Calculated properties

3R-MoSSe, two-dimensional structure, 2 layers thick / DFT-HSE06 (remark: doubtful) / E$_{vac}$ − E$_{CBM}$: 3.7 eV
gallium antimonide (GaSb), (11$\bar{2}$0)-oriented film, ~8 Å thick, outermost Sb replaced by As / DFT-HSE06 / E$_{vac}$ − E$_{CBM}$: 3.6 eV
(11$\bar{2}$0) InGaAsSb surface [R3m], 4.4 Å thick film / DFT-PBE / E$_{vac}$ − E$_{CBM}$: 3.7 eV
zirconium platinum selenide ZrPtSe$_4$ [P2/m], two-dimensional structure, number of layers: 1 / PBE+D3(BJ) / E$_{vac}$ − E$_{CBM}$: 4.9 eV
(11$\bar{2}$0) PbSnSSe surface [R3m], 4.3 Å thick film / DFT-HSE06 / E$_{vac}$ − E$_{CBM}$: 3.2 eV
(100) InAl$_2$P$_2$As surface [Imm2], 8.0 Å thick film / DFT-PBE / E$_{vac}$ − E$_{CBM}$: 4.0 eV
lithium arsenide (Li$_3$As) [Fm$\bar{3}$m], (110)-oriented surface, 19.5 Å thick film / DFT-PBE / E$_{vac}$ − E$_{CBM}$: 2.7 eV
B4N3P [R-3m], sheet, 5 layers / DFT-r2SCAN (remark: doubtful) / E$_{vac}$ − E$_{CBM}$: 2.9 eV
TlAs [F-43m], (110) surface, 6.7 Å film / DFT-r2SCAN / E$_{vac}$ − E$_{CBM}$: 4.5 eV
(110) In$_2$TeS surface [Pmn2$_1$], 7.8 Å thick film / DFT-PBEsol / E$_{vac}$ − E$_{CBM}$: 4.7 eV
(0001) alpha-quartz germania surface, 9.5 Å thick film / PBE0@PBE / E$_{vac}$ − E$_{CBM}$: 3.8 eV
In6Se5S [Cm], sheet, 1 layer / DFT (LDA) / E$_{vac}$ − E$_{CBM}$: 4.5 eV
silicon dioxide (SiO$_2$) [Cc], (010)-oriented surface, 8.7 Å thick film / DFT-PBEsol / E$_{vac}$ − E$_{CBM}$: 4.9 eV [measured: SiO2 (phase not stated): electron affinity 0.9 eV]
(010) monoclinic zirconium dioxide surface [P2$_1$/c], 5.2 Å thick film / HSE06@PBE / E$_{vac}$ − E$_{CBM}$: 1.4 eV [measured: ZrO2 (phase not stated): electron affinity 2.07 eV]
(0001) β-silicon nitride surface, 4.4 Å thick film / DFT-HSE06 / E$_{vac}$ − E$_{CBM}$: 4.2 eV [measured: Si3N4 (amorphous): electron affinity 2.1 eV]
Pt$_4$S$_4$Te$_3$Se, two-dimensional structure / DFT-PBEsol (remark: doubtful) / E$_{vac}$ − E$_{CBM}$: 5.2 eV
gallium aluminum phosphide GaAlP$_2$ [R3m], (11$\bar{2}$0)-oriented surface, 5.8 Å thick film / HSEsol / E$_{vac}$ − E$_{CBM}$: 5.0 eV
Ga$_3$Se$_2$S, two-dimensional structure / DFT (LDA) / E$_{vac}$ − E$_{CBM}$: 3.7 eV
Sn$_2$ZrPtS$_4$Se$_4$, two-dimensional structure / r2SCAN+rVV10 / E$_{vac}$ − E$_{CBM}$: 5.4 eV
(110) LiAsSe$_2$ surface [C2/m], 16.2 Å thick film / DFT-r2SCAN / E$_{vac}$ − E$_{CBM}$: 4.8 eV
ScGaN2 [P3m1], (11-20) surface, 8.5 Å film / DFT-PBE / E$_{vac}$ − E$_{CBM}$: 2.6 eV
(100) rutile stannic oxide surface [P4$_2$/mnm], 12.1 Å thick film / DFT-PBE / E$_{vac}$ − E$_{CBM}$: 6.6 eV [measured: SnO2 (rutile, P42/mnm): electron affinity 4.5 eV (approximate, from conduction band minimum versus vacuum)]
Al$_6$TeS$_2$Se$_3$, two-dimensional structure / HSE06+D3(BJ) (remark: doubtful) / E$_{vac}$ − E$_{CBM}$: 3.6 eV
BiSb$_5$Te$_9$ [Cm], two-dimensional structure, number of layers: 1 / r2SCAN+D3(BJ)-ATM / E$_{vac}$ − E$_{CBM}$: 4.2 eV
BeZnSe2 [I-42d], (110) surface, 7.8 Å film / DFT-PBE / E$_{vac}$ − E$_{CBM}$: 3.2 eV
InAl2Sb3 [I-4m2], (100) surface, 8.9 Å film / DFT-r2SCAN / E$_{vac}$ − E$_{CBM}$: 4.0 eV
Zn2STe [P3m1], (11-20) surface, 8.1 Å film / DFT-HSE06 / E$_{vac}$ − E$_{CBM}$: 3.0 eV
rock-salt ZnO [Fm-3m], (001) surface, 8.5 Å film / DFT-PBEsol / E$_{vac}$ − E$_{CBM}$: 4.4 eV [measured: ZnO (P63mc): electron affinity 4.42 eV (photoemission ionisation energy minus band gap)]
thortveitite (scandium disilicate) [C2/m], (110)-oriented surface, 10.1 Å thick film / DFT (LDA) / E$_{vac}$ − E$_{CBM}$: 3.4 eV
(010) CdSbS$_2$Br surface [C2/m], 3.9 Å thick film / r2SCAN+D3(BJ) / E$_{vac}$ − E$_{CBM}$: 3.6 eV
(110) cubic zinc sulphide surface, 7.6 Å thick film / PBE+D3(BJ) / E$_{vac}$ − E$_{CBM}$: 3.5 eV [measured: electron affinity 3.8 eV ((110) face, photoemission ionisation energy minus band gap)]
(10$\bar{1}$0) w-indium(III) nitride surface, 12.4 Å thick film / DFT-PBEsol / E$_{vac}$ − E$_{CBM}$: 5.0 eV [measured: InN (P63mc): electron affinity 5.8 eV (approximate value)]